Calculated properties

DFT (PBEsol) run on cubic HfNF (F-43m) (remark: doubtful) finished: hole mass (harmonic mean over directions) = 1.281 m_e
rVV10 run on rhombohedral InSbSe3 (R3m), (0001) in-plane biaxial strain of +0.75% finished: volume = 28 Å³/atom
DFT (r2SCAN) run on SnSi4Ge5 (I-4m2) finished: lowest optical phonon at the zone centre (negative if imaginary) = 58.37 cm⁻¹
DFT (PBEsol) run on LaPd2 (P6/mmm), -2% biaxial strain in the (0001) plane (remark: doubtful) finished: energy relative to the unstrained cell = 10.74 meV/atom
PW91 run on rock-salt YSe, at 4 GPa finished: volume = 23 Å³/atom; vs lab value: YSe (Fm-3m) at ambient pressure: volume = 23.76 Å³/atom (diffraction)
DFT (PBE) run on tetragonal InCu (P4/mmm) finished: volume = 18 Å³/atom
DFT (LDA) run on monoclinic Ge2SeTe (Cm), (010) in-plane biaxial strain of +1% finished: energy relative to the unstrained cell = 1.458 meV/atom, mean in-plane stress, positive in tension = 0.964 GPa
PET-OMAD-S (machine-learned potential) run on trigonal Cd4Be2Se3Te3 (P3m1) finished: volume = 27 Å³/atom